Y6C3Se2S in C2/m, #12, external pressure of 3 GPa / MACE-MPA-0 (machine-learned potential) / V/N 19.3 Å^3/atom
ordered Al0.75Ga0.25P0.5As0.25Sb0.25 in Pmm2, #25 / GFN1-xTB (tight binding) / V/N 22.6 Å^3/atom
ZrAuAl in F-43m, #216 / r²SCAN / V/N 20.8 Å^3/atom
ScAlTe3 in P21/m / LDA / V/N 30.6 Å^3/atom
ordered Sc0.5Al0.5N in P4/mmm, #123 / HSE / V/N 10.0 Å^3/atom
Ta2V3 in Fmmm, #69 / MACE-MPA-0 (machine-learned potential) / V/N 15.6 Å^3/atom
PtRhAl2 in I-4m2, #119 / MS-PBEl / V/N 14.1 Å^3/atom
LaPdSn in P-62m, #189, +1.5% uniaxial strain parallel to [11-20] / GGA-PBEsol / V/N 23.3 Å^3/atom
In2AlGaN3Sb in Pm / PET-OMat-S (machine-learned potential) / V/N 17.4 Å^3/atom
ordered GaAs0.5Sb0.5 in I-42d, #122 / r²SCAN / V/N 25.6 Å^3/atom
GaAl4BN6 in Cm, #8 / rMS-RPBEl / V/N 10.0 Å^3/atom
ordered MgZn0.5Cd0.5PtO4 in Imm2, #44, +0.5% uniaxial strain parallel to [010] / MACE-MPA-0+D3(BJ) (machine-learned potential) / V/N 11.8 Å^3/atom
Ga3PSb2 in Pmm2, #25 / r²SCAN / V/N 25.7 Å^3/atom
ordered Hg0.25Cd0.75S0.5Se0.5 in R3m, #160 / GGA-PBEsol / V/N 26.5 Å^3/atom
bismuth oxyselenide in I4/mmm, #139 / PBE0 / V/N 18.4 Å^3/atom; vs experimental value: volume = 18.49 Å³/atom (diffraction)
NbSi in Cmcm, #63 / PET-MAD-S 1.6 (machine-learned potential) / V/N 15.2 Å^3/atom
half-Heusler ZrPtSn, +3% uniaxial strain parallel to [001] / HSE / V/N 21.7 Å^3/atom
Y2In2Se in C2/m / r²SCAN+SOC / V/N 26.0 Å^3/atom
La3YSc4Sb4 in I4mm, #107 / HSE / V/N 27.8 Å^3/atom
CaIrB in P-6m2, #187 / GGA-PBEsol / V/N 16.5 Å^3/atom
inverse perovskite La3InO / MACE-MPA-0 (machine-learned potential) / V/N 26.0 Å^3/atom
AsSeCl in P3m1, #156 / PET-OMat-S+D3(BJ) (machine-learned potential) / V/N 24.1 Å^3/atom
hcp hafnium in P6_3/mmc, #194, -1% (10-10) biaxial strain / r²SCAN / V/N 22.0 Å^3/atom; vs experimental value: unstrained Hf (P63/mmc): volume = 22.38 Å³/atom (diffraction)
TaMn in Pm-3m, #221 / vdW-DF / V/N 14.7 Å^3/atom
ordered TaWSe3Te0.5S0.5 in Cm, #8 / rVV10 / V/N 22.5 Å^3/atom
ordered Mg0.5Cd0.5Se in P4/mmm, #123 / r²SCAN / V/N 21.9 Å^3/atom
ordered ZnS0.5Se0.5 in Cm, #8 / Stillinger-Weber (force field) / V/N 21.4 Å^3/atom
Al3N2As in P3m1, #156 / vdW-DF3-opt2 / V/N 14.0 Å^3/atom
AlY2LuO6 in P3m1 / MACE-MPA-0 (machine-learned potential) / V/N 12.5 Å^3/atom
Ba2ZnGe in R3m, #160 / PET-OMat-S (machine-learned potential) / V/N 39.0 Å^3/atom
ErScO2 in R-3m, #166 / r²SCAN / V/N 16.6 Å^3/atom
silver aluminum sulfide in P3m1, #156 / r²SCAN+D3(BJ) / V/N 18.0 Å^3/atom; vs experimental value: volume = 18.14 Å³/atom (diffraction)